Computed values

Calculations on tantalum indium carbide (Ta4InC3) (P6_3/mmc, #194) with r2SCAN+rVV10 yield a DOS within ~0.4 eV of E_F of 0.273 states/eV per atom.
With r2SCAN+SOC, we obtain for Pb substituting for Al (site 1 of 3) in WAl5 (P6322) (1 in 40) a substitution energy E_sub of 2.86 eV.
In experiments on SSeW (alloy, P63/mmc), the optical gap is 1.77 eV (1 layer, micro-photoluminescence peak). Calculations on a freestanding sheet of SSeW (Pmma, #51) (2 layers) with HSE12s yield a calculated minimum direct energy gap of 1.935 eV and a m_h* (harmonic average over directions) of 0.983 m_0.
With PBEsol, we obtain for the (111) surface of Y2FeGa6 (Fm-3m) (14.8 Å film) a calculated band gap of 0.00 eV.
Calculations on the (100) surface of Hf-Ir-In compound HfIr2In (I4/mmm, #139) (4.3 Å film) with PBEsol yield an electron work function of 4.46 eV.
Calculations on the (100) surface of YRhPO (P4/nmm) (3.9 Å film) with LDA (remark: doubtful: it includes the strain energy of another functional's geometry) yield a surface formation energy of 1.50 J m⁻².
With r2SCAN, we obtain for the Sc-Hf-Ir compound Sc2HfIr3 (P4/mmm, #123) a lattice parameter a of 3.139 Å, a lattice constant c of 10.33 Å, a calculated density of 13.78 g/cc, a nearest-neighbor distance averaged over all atoms of 2.784 Å and a shortest nearest-neighbor distance of 2.783 Å.
With PET-OMat-S (machine-learned potential), we obtain for a neutral Cd-on-P antisite in CsRbCd2P2 (P-3m1) (24-atom cell, from the pure elements) a defect formation enthalpy ΔH_f of 1.66 eV.
Calculations on v_Pt^{0} in Ti-Pt-Sn compound Ti6PtSn (Pm-3, #200) (32-atom cell) with HSE06 yield a DOS within ~0.4 eV of E_F of 0.756 states/eV per atom.
Calculations on the potassium dichloroiodate(001) surface (C2/c, #15) (17.3 Å film) with r2SCAN+D3(BJ)-ATM+SOC yield a surface formation energy of 0.13 J m⁻².
Calculations on lanthanum tin oxide (LaSnO) (P4/nmm, #129) with r2SCAN+rVV10 yield an average volume per atom of 23.1 A^3/atom.
With PBEsol+DMFT, we obtain for Fe_Au in A15 AuV3 (1 in 8) a largest long-lived d-shell local moment in the paramagnetic state of 0.545 Bohr magnetons and an instantaneous d-shell moment (maximum over sites) of 2.002 Bohr magnetons.
Calculations on Cu3AgMo2Te8 (F222) with SevenNet-0 (machine-learned potential) (remark: doubtful: it includes the strain energy of another functional's geometry) yield a formation enthalpy of -0.10 eV per atom.
With HSE06, we obtain for v_Te^{0} (6-fold site) in barium calcium zinc telluride (BaCaZnTe3) (Cmcm, #63) (36-atom cell, from the pure elements) a defect formation enthalpy ΔH_f of 3.29 eV.
With r2SCAN, we obtain for the (11-20) surface of Pd-Ni-Cu compound PdNiCu2 (R-3m, #166) (3.9 Å film) (remark: doubtful: it includes the strain energy of another functional's geometry) a surface formation energy of 1.85 J m⁻².
With r2SCAN, we obtain for the Ru-Pt-Ni compound RuPtNi2 (I-4m2, #119) a formation enthalpy of 0.04 eV per atom.
Calculations on a freestanding sheet of ClCuI (C2/m, #12) (1 layer) with PBEsol+DMFT yield a largest long-lived d-shell local moment in the paramagnetic state of 0.036 Bohr magnetons, an instantaneous d-shell moment (maximum over sites) of 0.309 Bohr magnetons and a QP mass enhancement of 1.006.
Calculations on the Mn-Cu-Ga compound MnCu2Ga (P4/mmm, #123) with PBEsol yield a DOS within ~0.4 eV of E_F of 0.434 states/eV per atom and a maximum spin magnetic moment on a single atom of 2.849 Bohr magnetons.
Calculations on Ir_V (12-fold site) in vanadium boride (V3B2) (P4/mbm, #127) (1 in 18) with HSE03 yield a DOS within ~0.4 eV of E_F of 0.330 states/eV per atom.
With MACE-MPA-0 (machine-learned potential), we obtain for Al_W^{0} (next to 12 Al) in Ti-W-Al compound TiW2Al5 (P4/mmm, #123) (32-atom cell, from the pure elements) a defect formation enthalpy ΔH_f of 0.76 eV.
With PET-MAD-S 1.6 (machine-learned potential), we obtain for a neutral H interstitial in YRuP (P-62m) (27-atom cell, from the pure elements) a defect formation enthalpy ΔH_f of 0.20 eV.
Calculations on the (111) surface of La-Ni-Sn compound La6NiSn2 (Fm-3m, #225) (5.9 Å film) with SG4 (remark: doubtful: it includes the strain energy of another functional's geometry) yield a surface formation energy of 0.73 J m⁻².
Calculations on the TiZn2 Laves phase(10-10) surface (4.3 Å film) with HSE06 yield a net magnetic moment μ of 0.61 Bohr magnetons per atom.
With PBEsol, we obtain for v_Cs^{0} in cesium potassium rhodium fluoride (Cs2KRhF6) (Fm-3m, #225) (40-atom cell) a total magnetic moment per cell of 1 Bohr magnetons and a maximum spin magnetic moment on a single atom of 0.164 Bohr magnetons.